Computed values

## monoclinic CaB3O3(OH)5·4H2O (P2_1/c)
SCAN results
remark: it relaxed far from the starting structure
volume: 8.1 Å³/atom

## Ba2YCu3O7 (Pmmm)
revPBE+D3 results
energy of formation: -1.77 eV/atom
experiment: formation enthalpy -2660 kJ/mol (solution calorimetry)

## fergusonite lanthanum niobate
DFT-PBEsol results
electronic permittivity: 4.92

## C15b ZrNi5
HSE06+D3 results
net moment: 0.34 μB/atom

## ilmenite nickel(II) titanate
DFT-r2SCAN results
energy of formation: -2.48 eV/atom
experiment: formation enthalpy -1202.4 kJ/mol (298 K)

## monoclinic LuCd4O(BO3)3 (Cm)
DFT-r2SCAN results
cohesive energy: 5.30 eV per atom

## monoclinic NaVSi2O6 (C2/c)
BLYP results
spin moment of V: 1.48 μB

## wittichenite BiCu3S3
DFT-PBEsol results
remark: it relaxed far from the starting structure
energy of formation: -0.23 eV/atom
experiment: formation enthalpy -209.9 kJ/mol (298 K, EMF)

## Heusler Ni2HfAl (Fm-3m)
r2SCANh results
net moment: 0.00 μB/atom

## cotunnite-type strontium hydride (Pnma)
DFT-HSE06 results
calculated band gap: 4.16 eV

## rock-salt NaBr (Fm-3m), on the r2SCAN+rVV10 structure
PBE0 results
calculated band gap: 6.19 eV
experiment: band gap 7.7 eV (single crystal)

## Li2In2SiSe6 (Cc)
PBE0 results
calculated least direct gap: 3.18 eV
experiment: band gap 2.54 eV (powder)

## filled skutterudite CeFe4P12
vdW-DF3-opt2 results
energy of formation: -0.73 eV/atom

## aeschynite-type calcium metatantalate
r2SCAN0 results
lattice constant a: 11.039 Å
lattice constant b: 7.471 Å
lattice constant c: 5.348 Å
experiment: a = 11.068, b = 7.505, c = 5.378 Å (diffraction, on the paper's own axes)

## orthorhombic titanium oxybromide (Pmmn)
r2SCAN+rVV10 results
cohesive energy: 5.50 eV per atom

## tetragonal Rh2VSn (I4/mmm)
AM05 results
lattice constant a: 4.008 Å
lattice constant c: 7.334 Å
experiment: a = 4.062, c = 7.291 Å (tetragonally distorted Heusler)

## kalininite (zinc thiochromite)
LAK results
volume: 18.6 Å³/atom
experiment: volume 17.72 Å³/atom (diffraction)

## γ-cuprous chloride
MS2 results
isotropic shear modulus: 8.01 GPa
isotropic Young's modulus: 22.9 GPa
isotropic Poisson's ratio: 0.430
elastic constant C11: 61.2 GPa
elastic constant C12: 51.2 GPa
elastic constant C13: 51.2 GPa
experiment: shear modulus 8.9 GPa, Young's modulus 24.8 GPa, Poisson's ratio 0.396 (zincblende, Hill average from single-crystal stiffnesses, ultrasonic pulse), C11 47 GPa (sphalerite, 300 K), C12 36.3 GPa (cubic, single crystal, 298 K)

## hydrophilite (calcium chloride)
r2SCAN-L results
energy of formation: -2.65 eV/atom
experiment: formation enthalpy -796 kJ/mol (deformed rutile, 298 K)

## tetragonal iron trigallide (P4_2/mnm)
DFT-PBEsol results
volume: 15.4 Å³/atom
experiment: volume 16.07 Å³/atom (diffraction)

## CsCl-type CsBr (Pm-3m)
PBE+D3 results
lattice constant a: 4.304 Å
experiment: a = 4.29 Å (CsCl type (B2), 298 K)

## cementite (iron carbide)
r2SCAN+D3 results
net moment: 1.73 μB/atom
experiment: saturation moment per atom 1.2 μB (cementite, 291 K, average per Fe atom at 18 C)

## tetragonal PtHg (P4/mmm)
PBE+D3 results
volume: 17.4 Å³/atom
experiment: volume 16.88 Å³/atom (diffraction)

## hcp Gd (P63/mmc)
BEEF-vdW results
spin moment of Gd: 7.23 μB
experiment: ordered moment 6.44 μB (single crystal, for Gd, local 4f moment by spin density integration, below saturation at unstated measurement temperature, excludes conduction electron polarization, polarized neutron diffraction)